Computed values

[r2SCAN+D4] trigonal C2Cl5N in P3m1: E_f = -0.03 eV atom⁻¹
[DFT (PBE)] monoclinic Nb5Pt6Sn6 in Cm: E_f = -0.49 eV atom⁻¹
[r2SCAN+U] rhombohedral Cr7O12 in R3c: E_f = -2.16 eV atom⁻¹
[hybrid DFT (HSE06)] monoclinic HfMoO7Te in P21/m: calculated bandgap = 5.14 eV
[DFT (r2SCAN)] 2H-AgInO2 in P63/mmc: ρ_calc = 7.17 g/cm3
[DFT (r2SCAN)] rhombohedral Ca2O8Pt3 in R-3m: volume = 13.2 Å^3/atom; vs measured: volume = 13.13 Å³/atom (diffraction)
[DFT (r2SCAN)] orthorhombic B2BeCaCo2 in Cmmm: volume = 10.5 Å^3/atom
[GW (G₀W₀@r2SCAN)] monoclinic AsCs2F5 in Cm: calculated bandgap = 7.96 eV
[optB86b-vdW] trigonal Br6Cu2Zr in P-3: E_f = -0.87 eV atom⁻¹
[DFT (r2SCAN)] rhombohedral AlHTe in R-3: volume = 25.4 Å^3/atom
[hybrid DFT (HSE06)] monoclinic ordered Hf0.5Zr0.5O2 in Pm: calculated bandgap = 5.25 eV
[hybrid DFT (HSE06)] CuTeCl in C2: calculated minimum direct energy gap = 1.52 eV; vs measured: CuTeCl (I41/amd): optical gap = 1.4 eV (single crystal, 298 K, spectral reflectance)
[DFT (r2SCAN)] La2Ni3 in Cmce: E_f = -0.27 eV atom⁻¹
[G₀W₀@r2SCAN, before the exciton] Cs2HBr in Pmma: calculated fundamental gap from G0W0 without electron–hole interaction = 5.52 eV
[an independent-particle absorption spectrum (r2SCAN+rVV10, shifted to HSE06's gap)] orthorhombic ClInLa2Se4 in Pbam, gap: HSE06, wavelength: 589, thickness: 500: calculated absorption onset offset E_onset − Eg = 0.25 eV, spread in the absorption edge across light polarizations = 0.28 eV, abs. coeff. (589 nm) = 3.38 per μm, theoretical maximum solar cell efficiency for a film 500 nm thick = 22.1 %, n(589 nm) = 3.30, Δn(589 nm) = 0.115
[hybrid DFT (HSE06)] monoclinic Br2H2O2 in P21/c: calculated bandgap = 3.60 eV
[r2SCAN+rVV10] tetragonal AsBi2Li5Yb2 in I4mm: B0 = 39 GPa
[r2SCAN+U] orthorhombic FeLiO5P in Cmme: ρ_calc = 3.38 g/cm3, energy relative to the most stable decomposition products = 184 meV atom⁻¹, N(EF) = 0.19 per eV per atom
[DFT (PBE)] LiSrAuGe in F-43m: ρ_calc = 7.08 g/cm3, energy relative to the most stable decomposition products = 188 meV atom⁻¹, E_coh = 2.92 eV atom⁻¹, N(EF) = 0.117 per eV per atom
[r2SCAN+rVV10] K2BiF5 in Pnma: calculated bandgap = 4.88 eV
[DFT (r2SCAN)] monoclinic Cs2O5SiTi in C2/m: E_f = -2.78 eV atom⁻¹
[evGW0] scheelite-type BaMoO4: calculated bandgap = 6.96 eV; vs measured: band gap = 4.43 eV (Urbach fit of absorption edge)
[r2SCAN+rVV10] cubic Be3MgSe4 in P-43m: E_f = -0.99 eV atom⁻¹
[DFT (PBE)] orthorhombic CuK2NbSe4 in Fddd: volume = 30.5 Å^3/atom
[DFT (r2SCAN)] tetragonal InKTe2 in I-42d: ρ_calc = 4.17 g/cm3
[r2SCAN+rVV10] orthorhombic Ba4Br10Pb in Immm: E_f = -2.22 eV atom⁻¹
[r2SCAN+U] CdCrF5 in Immm: volume = 14.2 Å^3/atom
[DFT (r2SCAN)] RhH in Fm-3m: volume = 8.1 Å^3/atom
[DFT (PBE)] Sc4Hf3O12 in P-1: volume = 11.9 Å^3/atom
[r2SCANh] orthorhombic Lu2MgO6Ti in Ibca: calculated bandgap = 4.19 eV
[r2SCAN+rVV10] triclinic CsOH·4H2O in P1: total magnetic moment per atom = 0.00 μ_B/atom
[r2SCAN+U] tetragonal F6KTi2 in P4/nmm: bulk modulus of elasticity = 78 GPa, shear modulus μ = 29 GPa, elastic modulus (E) = 78 GPa